We ran HSE06 on Sc$_4$PdAg$_3$ (space group P4/mmm, no. 123) and found that its computed energy band gap is 0.00 eV.

We ran PBEsol on Pb$_3$Hg$_3$SeTe$_5$ (space group Pmm2, no. 25) and found that its computed energy band gap is 0.30 eV.

When Rb$_2$HCl (space group P4/mmm, no. 123) is calculated with r2SCAN0, the computed energy band gap is 5.27 eV.

We ran revM11 on Mg4VSbAs6 (space group #8) (same cell size and shape as Mg4VPAs6) (remark: doubtful) and found that its computed energy band gap is 5.27 eV.

We ran HSE06 on HgIn$_4$Sb$_4$Se (space group R3m, no. 160) (using the HgIn$_4$As$_4$Se cell parameters) and found that its computed energy band gap is 0.39 eV.

When CdZnTe2 (space group Pmm2) (-2% biaxial strain in the (001) plane) is calculated with r2SCAN, the computed energy band gap is 1.35 eV.

We ran HSE06 on MgCN$_2$ (space group R-3m, no. 166) and found that its computed energy band gap is 5.05 eV.

We ran PBEsol+SOC on Si3Ge2Sn (space group P3m1) (-2.4% uniaxial strain along [0001], other dimensions held) and found that its computed energy band gap is 0.00 eV.

When SrFe$_2$O$_6$ (space group P-31m, no. 162) (using the SrRu$_2$O$_6$ cell parameters) is calculated with PBEsol0, the computed energy band gap is 2.29 eV.

When TiAlCu$_2$ (space group P4/nmm, no. 129) is calculated with PBEsol, the computed energy band gap is 0.00 eV.

We ran HSE06 on Ru$_2$HfGe$_2$ (space group I4/mmm, no. 139) and found that its computed energy band gap is 0.00 eV.

We ran rVV10 on HfSeTe (space group P63mc) and found that its computed energy band gap is 0.00 eV.

We ran HSE06 on Ti2In (space group Cmcm) (-2.25% biaxial strain in the (001) plane) and found that its computed energy band gap is 0.00 eV.

We ran HSEsol on HgBe$_3$STe$_3$ (space group Amm2, no. 38) and found that its computed energy band gap is 1.44 eV.

We ran r2SCAN+D3(BJ) on ZrO2 (space group P42/nmc) (+4.5% shear strain between [100] and [001]) and found that its computed energy band gap is 4.61 eV. As measured, unstrained ZrO2 (tetragonal, P42/nmc) has a band gap of 5.8 eV.

We ran PBEsol on HfMoSi$_4$C$_6$ (space group Pmm2, no. 25) and found that its computed energy band gap is 0.00 eV.

When BaSrLaRuO$_6$ (space group R3, no. 146) (under uniaxial strain of -1.5% in the [11-20] direction) is calculated with SCAN0 (remark: not the ground state), the computed energy band gap is 3.62 eV.

When CdZn3O4 (space group Amm2) (on the lattice of MgZn3O4) is calculated with LDA, the computed energy band gap is 0.35 eV. In the lab, CdZn3O4 (alloy, P63mc) shows a band gap of 2.46 eV (film, near-band-edge luminescence).

When BeHg$_2$Zn$_2$Se$_5$ (space group I-4m2, no. 119) is calculated with GW (G0W0 from r2SCAN), the computed energy band gap is 1.27 eV.

When W$_2$GeC (space group P6$_3$/mmc, no. 194) is calculated with optB88-vdW, the computed energy band gap is 0.00 eV.

We ran PBEsol on CoNiGe4 (space group R-3m) (at 7.5 GPa) and found that its computed energy band gap is 0.00 eV.

When YTlSe$_2$ (space group P6$_3$/mmc, no. 194) (under biaxial strain of +2% in the (0001) plane) is calculated with WC, the computed energy band gap is 1.16 eV.

When NaAg$_4$Cl$_5$ (space group I4/mmm, no. 139) (under uniaxial strain of +0.75% in the [001] direction) is calculated with HISS+SOC, the computed energy band gap is 3.32 eV.

We ran HSE06 on TiSi$_3$C$_4$ (space group Pmm2, no. 25) (under biaxial strain of +0.5% in the (001) plane) and found that its computed energy band gap is 2.20 eV.